{"formula": "Hf7Ta", "sg": "Im-3m", "xc": "DFT-PBEsol", "density of states N(E) averaged over approximately E_F ± 0.4 eV [states/eV per atom]": 1.717, "maximum zone-centre vibrational frequency of the computational cell [cm⁻¹]": 139.3}
{"formula": "Sr5InGa5", "sg": "P-6m2", "case": "neutral native Sr interstitial, supercell size: 33 atoms", "xc": "mBEEF", "density of states N(E) averaged over approximately E_F ± 0.4 eV [states/eV per atom]": 0.457}
{"formula": "MgLaAu4Zn2", "sg": "R-3m", "case": "(10-10) face, film 3.9 angstroms in thickness", "xc": "DFT-HSE06", "E_vac − E_F [eV]": 4.0}
{"formula": "Au6In2Sn", "sg": "C2/m", "case": "(010) face, film 8.0 angstroms in thickness", "xc": "DFT (LDA)", "E_vac − E_F [eV]": 4.9}
{"formula": "AgGaTe2", "sg": "P21/c", "case": "(010) surface, 8.2 Å film", "xc": "DFT-HSE06", "mean NN distance [Å]": 2.630, "geometric slab thickness excluding atomic radii [Å]": 7.171, "shortest interatomic distance [Å]": 2.512}
{"formula": "ZrSnSe4", "case": "neutral Se monovacancy (site 1 of 3) in a sheet, supercell size: 36 atoms", "xc": "DFT (LDA)", "remark": "doubtful", "E_vac − E_F [eV]": 5.3}
{"formula": "Ga2AlAs3", "sg": "R3", "case": "Ge incorporated on the Al sublattice (site 1 of 2), 1 out of 8", "xc": "DFT-HSE06", "remark": "doubtful: it includes the strain energy of another functional's geometry", "substitutional energy [eV]": 2.2}
{"formula": "NbCoTe2", "sg": "P3m1", "case": "nanosheet, 3 ML", "xc": "rVV10", "remark": "doubtful", "E_vac − E_F [eV]": 4.9}
{"formula": "MnGe2", "sg": "I4/mcm", "case": "Bi substituting for Ge, 1 in 16", "xc": "DFT-PBEsol", "cell length a [Å]": 5.917, "cell length c [Å]": 4.988, "⟨d⟩ from the doped site to its 15 NNs [Å]": 2.982, "relative change in volume per atom [%]": 3.276}
{"formula": "SrSnF6", "sg": "Immm", "xc": "DFT-PBEsol", "average volume per atom [Å^3/atom]": 21}
{"formula": "Ga5Al3P8", "sg": "Pmm2", "case": "neutral P vacancy (site 2 of 5), 32-atom cell", "xc": "PBEsol+D3(BJ)", "remark": "doubtful: the moment doesn't fit the electron count, so bands are partly filled on this k-mesh", "calculated largest energy gap near the Fermi level [eV]": 0.417, "calculated occupied-unoccupied gap [eV]": 0.000}
{"formula": "Cd3Zn3S4Se2", "sg": "P1", "case": "neutral Se-on-S antisite (site 1 of 2), supercell size: 36 atoms", "xc": "DFT-r2SCAN", "mean outward relaxation of the nearest neighbours around the defect [Å]": 0.089, "maximum displacement of a host atom from its unrelaxed position [Å]": 0.098}
{"formula": "Ti5V8", "sg": "R-3m", "case": "neutral Ti monovacancy (12-fold site), supercell size: 52 atoms", "xc": "DFT-HSE06", "density of states N(E) averaged over approximately E_F ± 0.4 eV [states/eV per atom]": 1.195}
{"formula": "Au2Al", "case": "slab cut parallel to the (110) plane, thickness ~8 Å, Mg replacing the outermost Al atoms", "xc": "vdW-DF3-opt2", "remark": "doubtful", "density of states N(E) averaged over approximately E_F ± 0.2 eV [states/eV per atom]": 0.298}
{"formula": "CaRuPtSi2", "sg": "I-4m2", "case": "Ga incorporated on the Si sublattice, 1 out of 10", "xc": "DFT-r2SCAN", "cell length a [Å]": 4.111, "cell length c [Å]": 10.06, "⟨d⟩ from the doped site to its 5 NNs [Å]": 2.505, "relative change in volume per atom [%]": 0.936}
{"formula": "YSc2Sb3", "sg": "I4/mmm", "case": "(100) surface, 4.2 Å film", "xc": "DFT-PBEsol", "calculated VBM–CBM gap [eV]": 0.4}
{"formula": "α-Rb2Te", "sg": "Pnma", "case": "(010) surface, 11.0 Å film", "xc": "DFT-PBEsol", "surface energy [J/m^2]": 0.2}
{"formula": "MgZn3S4", "sg": "P3m1", "xc": "DFT (LDA)", "calculated largest energy gap near the Fermi level [eV]": 2.182, "calculated occupied-unoccupied gap [eV]": 2.182, "measured": "Zn0.75Mg0.25S (alloy, P63mc): band gap = 3.95 eV (film, 300 K, optical transmission)"}
{"formula": "Pd8As2P", "sg": "P-1", "case": "neutral Pd monovacancy (11-fold site), supercell size: 33 atoms", "xc": "DFT-r2SCAN", "remark": "doubtful: the result may have an error that comes from the set-up or the analysis", "mean outward relaxation of the nearest neighbours around the defect [Å]": -0.329}
{"formula": "ZrS2Br2", "case": "neutral S-on-Br antisite in a sheet, supercell size: 30 atoms", "xc": "DFT-PBEsol", "net μ_spin per cell [μ_B]": 1, "largest atomic spin magnetic moment [μ_B]": 0.146}
{"formula": "HSbS2", "sg": "P-1", "case": "neutral S monovacancy (next to 1 Sb), 32-atom host supercell, chemical potentials taken from the elemental phases", "xc": "HSE06+D3(BJ)", "remark": "doubtful: it includes the strain energy of another functional's geometry", "E_form [eV]": 1.5}
{"formula": "RhNiCuZn", "sg": "F-43m", "case": "(110) face, film 8.2 angstroms in thickness", "xc": "vdW-DF-cx", "remark": "doubtful: it includes the strain energy of another functional's geometry", "surface energy [J/m^2]": 2.2}
{"formula": "ZrSn2O6", "sg": "P-31m", "case": "Sc incorporated on the Zr sublattice, 1 out of 6", "xc": "r2SCAN+D3(BJ)", "net μ_spin per cell [μ_B]": 0.999, "largest atomic spin magnetic moment [μ_B]": 0.071}
{"formula": "Fe3Co4Pt", "sg": "I4/mmm", "xc": "DFT-r2SCAN", "cell length a [Å]": 3.988, "cell length c [Å]": 11.98}
{"formula": "In3Al2P5", "sg": "Cm", "case": "(010) face, film 4.0 angstroms in thickness", "xc": "DFT-PBEsol", "calculated VBM–CBM gap [eV]": 1.9, "measured": "In3Al2P5 (alloy, P63mc): band gap = 2.23 eV (nanostructure, 300 K, photoluminescence)"}
{"formula": "Sr2RuNiSi2", "sg": "P-4m2", "xc": "r2SCAN+rVV10", "density of states N(E) averaged over approximately E_F ± 0.4 eV [states/eV per atom]": 0.496}
{"formula": "MgPbSnS3", "sg": "P3m1", "xc": "DFT-r2SCAN", "remark": "doubtful: it includes the strain energy of another functional's geometry", "ΔH_f [eV per atom]": -0.8}
{"formula": "Sc2Ni6B", "sg": "Fm-3m", "case": "(111) face, film 13.0 angstroms in thickness", "xc": "DFT-HSE06", "calculated VBM–CBM gap [eV]": 0.0}
{"formula": "ZrSeHI", "sg": "R3m", "case": "nanosheet, 1 monolayer", "xc": "HSE12s", "calculated smallest direct gap [eV]": 2.642}
{"formula": "Rb2Al2Se3S", "sg": "P1", "xc": "DFT-r2SCAN", "cell length a [Å]": 5.936, "b-axis lattice constant [Å]": 7.128, "cell length c [Å]": 7.129, "volumetric mass density [g/cc]": 3.286, "mean NN distance [Å]": 2.631, "average distance from Al to its 4 nearest neighbors [Å]": 2.356}
{"formula": "Co2Ni", "sg": "I4/mmm", "case": "(100) face, film 4.9 angstroms in thickness", "xc": "DFT-PBEsol", "magnetic moment per atom [μB per atom]": 1.4}
{"formula": "MgPb4Se5", "sg": "C2/m", "xc": "DFT-PBEsol", "transverse wave speed c_T in a polycrystalline solid [km/s]": 1.917, "Debye temperature (elastic) [K]": 212.3}